DFT results

trirutile Ta2NiO6 / r²SCAN / cell volume per atom: 11.3 Å³ per atom; vs lab value: volume = 11.33 Å³/atom (diffraction)
Ti4C2O (C2/m), (201) surface / r²SCAN / surface formation energy: 1.92 J m⁻²